DFT results

* Mg2GeSnN4 (Pc, #7), -1% biaxial strain parallel to (001): MACE-MPA-0 (machine-learned potential) cell volume per atom 13.1 Å^3/atom
* MnGaGe (P4/nmm, #129): DFT-PBE cell volume per atom 15.2 Å^3/atom
* Sr3ZrTi2O9 (P-3m1, #164): rigid-ion Morse (force field) cell volume per atom 12.8 Å^3/atom
* MgFeF4 (Cmmm, #65), [001] axis strained uniaxially by -0.75%: rSCAN cell volume per atom 11.3 Å^3/atom
* Ag5As (R32), -0.8% biaxial strain in the (0001) plane: DFT-PBEsol cell volume per atom 16.8 Å^3/atom
* h-tungsten trioxide (P6/mmm, #191), pressurized to 10 GPa: DFT-PBEsol cell volume per atom 14.3 Å^3/atom; vs experiment: WO3 (P6/mmm) at ambient pressure: volume 14.99 Å³/atom (diffraction)
* InGaAlAs3 (Imm2), -0.5% uniaxial strain along [010]: DFT-PBE cell volume per atom 25.5 Å^3/atom
* Mg2SnSiN4 (I-4, #82), [100] axis strained uniaxially by +1.5%: PET-OMat-S+D3(BJ) (machine-learned potential) cell volume per atom 12.3 Å^3/atom
* ZnSnO3 (R3c), +1.5% uniaxial strain along [0001]: DFT-PBE cell volume per atom 11.8 Å^3/atom
* Ga3NAs2 (P3m1, #156), [0001] axis strained uniaxially by -0.5%: DFT-PBE cell volume per atom 19.6 Å^3/atom
* AuHgPb8 (C222, #21): MACE-MPA-0 (machine-learned potential) cell volume per atom 31.2 Å^3/atom
* Pt4Au3 (R3m, #160), [0001] axis strained uniaxially by +3%: DFT (LDA) cell volume per atom 15.7 Å^3/atom